At the PBEsol level, YRh$_2$Ge$_2$ (I4/mmm) shows a volume of 17.1 Å³/atom. Experimentally, YRh2Ge2 (I4/mmm) has a volume of 17.18 Å³/atom (diffraction).
According to rSCAN, a (11-20)-oriented surface of GaAlP$_2$ (P3m1) (5.8 Å thick) (remark: doubtful: it includes the strain energy of another functional's geometry) has a surface energy of 0.93 J/m2.
According to PBE, a neutral Ni monovacancy in monoclinic NiTi (-1.5% biaxial strain in the (010) plane, 24-atom supercell) has a density of states within about 0.4 eV of the Fermi level of 1.063 states/eV per atom.
According to PBE, the (101) surface of Bi2O2Se (I4/mmm) (7.5 Å film) has an ionization energy of 4.74 eV. In experiments on Bi2O2Se (I4/mmm), the ionisation energy is 5.1 eV (n-type, valence band level).
At the HSE06@PBE level, a nanosheet of GeSiP$_2$ (Cm) (2 monolayers) (remark: doubtful) shows an ionization energy of 5.18 eV.
According to HSE06@PBE, a (11-20)-oriented surface of InAlPSb (R3m) (4.3 Å thick) has a calculated band gap of 2.30 eV.
At the PBEsol level, a (100)-oriented surface of CoCuAl$_2$ (Pmn2$_1$) (6.2 Å thick) shows a density of states within about 0.2 eV of the Fermi level of 0.688 states/eV per atom.
At the r2SCAN level, Cd-site Bi (next to 4 Br and 2 S) in CdSbS$_2$Br (C2/m) (1-in-6 replacement) shows a substitution energy of 1.76 eV.
At the MS2 level, Y$_3$Cu$_2$ (P6$_3$/m) shows a density of states within about 0.4 eV of the Fermi level of 1.063 states/eV per atom.
At the PBE level, a (100)-oriented surface of BiVO$_4$ (P4/nbm) (8.4 Å thick) shows an electron affinity of 5.74 eV.
According to MACE-MPA-0 (machine-learned potential), InGaSc2O6 (R3) has an elastic constant C44 of 66.60 GPa, a highest zone-centre vibration of the computed cell of 612.4 cm⁻¹, a Poisson's ratio (Hill average) of 0.309, a longitudinal speed of sound in a polycrystal of 7.006 km/s, a transverse speed of sound in a polycrystal of 3.684 km/s and an elastic Debye temperature of 539.1 K.
At the PBEsol level, Sb$_2$PS$_2$ (C2/m) shows a mean distance from P to its 3 nearest neighbours of 2.478 Å.
According to PBE+rVV10L+U, a nanosheet of VCr$_3$O$_4$Br$_4$ has a largest spin moment on one atom of 3.094 μB.
According to PET-OMat-S (machine-learned potential), Nb-site Zr (site 1 of 5) in Ta$_3$Nb$_5$N$_8$ (Pm) (1-in-10 replacement) has a substitution energy of -1.37 eV.
At the PBEsol level, luzonite-type AlGa$_3$As$_4$ shows a volume of 23.2 Å³/atom.
According to PBEsol, a (001) film of NiSi (about 8 Å thick) has a lattice constant a of 3.355 Å, a lattice constant b of 5.113 Å, a mean distance to the nearest neighbour of 2.251 Å and a height between the outermost atoms of 6.749 Å.
According to r2SCAN, a (11-20)-oriented surface of MgSiN$_2$ (R-3m) (5.7 Å thick) has an ionization energy of 4.83 eV.
According to HSE06@PBE, a nanosheet of Sn$_2$SSe (Pmc2$_1$) (1 ML) has an ionization energy of 4.73 eV.
At the r2SCAN level, a thin (110)-oriented layer of AgPb (slab thickness of about 13 Å) shows a density of states within about 0.2 eV of the Fermi level of 0.372 states/eV per atom.
At the PBE0@PBE level, a (110)-oriented surface of Na$_2$PtH$_6$ (Fm-3m) (10.2 Å thick) shows a calculated band gap of 5.40 eV.
At the LDA level, a (11-20)-oriented surface of InAl$_2$P$_2$As (P3m1) (8.0 Å thick) (remark: doubtful: it includes the strain energy of another functional's geometry) shows a surface energy of 0.88 J/m2.
At the PBEsol level, the (11-20) surface of wurtzite MgTe (P63mc) (11.4 Å film) shows an electron affinity of 3.27 eV.
According to PBE+D3(BJ), WSSe (R3m) has a calculated band gap of 0.83 eV. As measured, WSSe (R3m) has an optical gap of 1.77 eV (film, 1 layer, 295 K, micro-photoluminescence peak).
At the LDA level, a nanosheet of Mo$_2$Te$_3$S (Cm) (3 monolayers) (remark: doubtful) shows an ionization energy of 4.24 eV.